DFT results

hcp gold, (0001) surface plane, 7.3 Å thick film
functional: revPBE+D3(BJ)
surface energy: 1.7 J/m2
measured: Au (fcc, Fm-3m): mean surface energy = 1.4 J/m² (solid surface tension)

α-tantalum
functional: DFT (r2SCAN)
lattice constant a: 3.309 Å
measured: a = 3.3 Å (bcc, 298 K)

rhombohedral C3 Ga4 (R-3m), (11-20) surface plane, 6.7 Å thick film
functional: DFT (PBE)
ionization potential: 4.1 eV

monoclinic Al6 As5 P1 (Cm)
functional: GFN1-xTB (tight binding)
transverse speed of sound in a polycrystal: 2.853 km/s
elastic Debye temperature: 341.1 K

tetragonal ditungsten boride (I4/mcm), Re_W, -2% equibiaxial strain parallel to (001), Re doping level 25%
functional: TPSS
density of states within about 0.4 eV of the Fermi level: 0.555 states/eV per atom

BCT-zinc oxide, (100) surface plane, 11.0 Å thick film
functional: DFT (PBEsol)
calculated smallest direct gap: 0.971 eV
measured: bulk ZnO (P63mc): band gap = 3.35 eV (300 K)

Ni1 Ru1 Si2, (110) film, about 8 Å thick, with iridium in place of the outermost ruthenium
functional: DFT (LDA)
density of states within about 0.2 eV of the Fermi level: 0.487 states/eV per atom

rhombohedral Bi1 Sb1 Sn1 Te4 (R3m)
functional: HSE03
calculated band gap: 0.4 eV

wurtzite magnesium telluride, (11-20) surface plane, 9.2 Å thick film
functional: DFT (r2SCAN)
calculated band gap: 3.3 eV
measured: bulk MgTe (β, wurtzite, P63mc): band gap = 3.49 eV (direct)

hcp lead (P63/mmc), (0001) surface plane, 11.9 Å thick film
functional: DFT (PBE)
work function: 3.8 eV
measured: Pb (Fm-3m): work function = 4.14 eV (photoelectric)

hexagonal tungsten disulfide (P63/mmc), sheet, 2-layer
functional: GLLB-SC
calculated band gap: 2.0 eV
measured: WS2 (monolayer, P63/mmc): optical gap = 1.97 eV (monolayer, photoluminescence)

r-BN (R3m), sheet, 2 layers
functional: rev-vdW-DF2
remark: doubtful
electron effective mass: 0.51 m_e

monoclinic C2 Ge1 Si2 Sn1 (Cm)
functional: PET-OMAD-S (machine-learned potential)
bulk modulus: 130 GPa

tetragonal Ga1 O6 Sb1 Sr2 (I4/m), neutral v_O (4-fold site), 40-site supercell, all Δμ = 0 relative to the elemental phases
functional: PBEsol+D3(BJ)
remark: doubtful: it includes the strain energy of another functional's geometry
formation energy: 3.5 eV

orthorhombic Mo2 Nb1 W2 (Fmmm), (010) surface plane, 4.5 Å thick film
functional: DFT (PBEsol)
surface energy: 3.1 J/m2

Ga4TeSeS2 (Pm)
functional: DFT (PBE)
volume: 27 Å³/atom